crystal & symmetry & case & theory & remark & result & lab value \\
\hline
SeTe2Zn3 & I-4m2 & - & Stillinger-Weber (force field) & - & elastic constant C44 31.36 GPa; isotropic Poisson ratio (VRH) 0.320; aggregate compressional wave velocity VP 4.310 km s⁻¹; transverse sound velocity vt of the polycrystalline aggregate 2.216 km s⁻¹; Debye temperature ΘD from the average sound velocity 247.9 K & - \\
HfSi5N8 & I-4 & - & DFT-PBE & without LO-TO splitting & top zone-centre optical mode 936 1/cm & - \\
N5Sc3Y2 & C2/m & - & DFT-PBE & doubtful: the gap is so narrow that the bands may be crossed or inverted & computed min. direct gap 0.671 eV & - \\
SnSSe & P3m1 & +1.6% biaxial strain in the (0001) plane, other dimensions held & r²SCAN+rVV10 & - & computed band-gap energy 0.74 eV & SnSSe (alloy, P-3m1): band gap = 1.59 eV (nanostructure, diffuse reflectance) \\
WC-type TeZr & - & - & DFT (LDA) & doubtful & electronic DOS in a window of about ±0.2 eV centered on the Fermi energy 0.143 states/eV per atom & - \\
Mg4O7Te & F-43m & (001)-plane biaxial strain: -3.6% & HSE06@PBE & - & computed min. direct gap 2.523 eV & - \\
O6Pb2TiZr & P4/mmm & at a pressure of 3 GPa & DFT (r2SCAN) & doubtful & CBM effective mass 0.80 m_e & - \\
MoSSe & P-3m1 & - & GW (G₀W₀@LDA) & doubtful: the step to a band edge, which was taken from another method's bands, may not hold here & computed band-gap energy 1.12 eV & MoSSe (P3m1): band gap = 1.96 eV (film, 1 layer, 13 K, scanning tunnelling spectroscopy) \\
B1 BrNa & - & (001)-plane biaxial strain: -3.6% & LAK & - & computed min. direct gap 5.465 eV & unstrained BrNa (NaCl structure, Fm-3m): band gap = 7.5 eV \\
Al2Ba3In2 & Immm & - & PET-MAD-S 1.6 (machine-learned potential) & - & bulk modulus B 27 GPa & - \\
AsGa4Sb3 & Fmm2 & Amm2-ordered, unlike-pair fraction 50% & MACE-MPA-0 (machine-learned potential) & - & volume 28.2 Å³/atom & - \\
AgAlTe2 & I-42d & - & DFT-PBE & - & Hill shear modulus 17.56 GPa; Young's modulus (Voigt–Reuss–Hill average) 47.28 GPa; elastic constant C11 67.57 GPa; elastic constant C12 43.31 GPa; elastic constant C13 44.05 GPa & - \\
BN2Sc & P-6m2 & - & rev-vdW-DF2 & - & calculated density 3.184 g/cm3; average nearest-neighbour interatomic distance 1.854 Å; unit cell dimension a 3.210 Å; unit cell dimension c 4.895 Å; ⟨dNN⟩ (Sc site, 3-fold coordination) 1.854 Å & - \\
CdMnTe2 & Cm & uniaxially strained by +0.75% along [010] & DFT-PBEsol & - & magnetization M 0.00 μ_B/atom & - \\
AlGaO6Sc2 & P-6m2 & at a pressure of 4 GPa & DFT-PBE & - & CBM effective mass 0.59 m_e & - \\
NNb & I41md & - & DFT-PBEsol & - & Hill shear modulus 249.8 GPa; Young's modulus (Voigt–Reuss–Hill average) 601.7 GPa; elastic constant C11 732.6 GPa; elastic constant C12 158.6 GPa; elastic constant C13 154.9 GPa & NNb (hexagonal epsilon-NNb, P63/mmc): shear modulus = 200.5 GPa (ceramic, 300 K, ultrasonic interferometry); NNb (hexagonal): Young's modulus = 480 GPa \\
L10 AuCu & P4/mmm & -0.5% biaxial strain in the (001) plane & DFT (LDA) & without LO-TO splitting & top zone-centre optical mode 211 1/cm & - \\
Si8Ti5Zr3 & Pmm2 & at a pressure of 6 GPa & DFT-PBE & - & distance from Si to its farthest first-shell neighbor 3.154 Å; relative change in volume ΔV/V0 -4.741 % & - \\
chair graphane (CH) & - & - & GLLB-SC & - & computed min. direct gap 5.912 eV & - \\
Co3GaGe8Ho3 & Pm-3m & - & DFT-PBE & - & unit cell dimension a 6.338 Å & - \\
HfPtS4 & P2/m & (100)-plane biaxial strain: -3.6% & r²SCAN+rVV10 & - & harmonic mean of the directional hole effective masses 0.631 m_e; ΔE vs. the undeformed cell 28.88 meV atom⁻¹; average in-plane stress (tensile positive) -6.370 GPa & - \\
LiTl2FeF6 & Fm-3m & - & PBE+U & - & magnetization M 0.00 μ_B/atom & - \\
GaInN8Sc6 & C2/m & - & DFT (r2SCAN) & - & harmonic mean of the directional hole effective masses 0.389 m_e & - \\
SeTi & P63/mmc & - & r²SCAN+rVV10 & - & volume 17.0 Å³/atom & volume = 17.06 Å³/atom (diffraction) \\
O9Pb3Ti2Zr & Pmm2 & (100)-plane biaxial strain: -1.5% & DFT (LDA) & - & volume 12.6 Å³/atom & - \\
perovskite SrTaNO2 & I4/mcm & - & DFT-PBEsol & - & CBM effective mass 0.44 m_e & - \\
Ge3NbSe8 & Pm-3m & at a pressure of 4.5 GPa & DFT-PBEsol & - & unit cell dimension a 6.288 Å; calculated density 6.294 g/cm3; average nearest-neighbour interatomic distance 2.673 Å; ⟨dNN⟩ (Ge site, 8-fold coordination) 2.749 Å & - \\
cubic GaP & - & - & DFT-PBE & - & computed band-gap energy 1.47 eV & band gap = 2.26 eV (300 K) \\
Lu4SSe3 & Pm-3m & - & PW91 & doubtful & electronic DOS in a window of about ±0.2 eV centered on the Fermi energy 0.426 states/eV per atom & - \\
L10 PdZn & - & uniaxially strained by +2% along [100] & DFT-PBEsol & - & unit cell dimension c 3.294 Å; calculated density 10.33 g/cm3; average nearest-neighbour interatomic distance 2.628 Å; minimum first-shell coordination distance d_min of Pd 2.628 Å; distance from Pd to its farthest first-shell neighbor 2.923 Å; mean lateral strain ε_lat -0.731 % & unstrained PdZn (P4/mmm): a = 2.899, c = 3.346 Å (diffraction) \\
F3N3Ni2Ti2 & R3 & (0001)-plane biaxial strain: -1% & DFT-PBE & - & strain perpendicular to the (0001) plane 0.835 % & - \\
BN & P63/mmc & (0001)-plane biaxial strain: +1.2% & optB88-vdW & - & CBM effective mass 0.50 m_e & - \\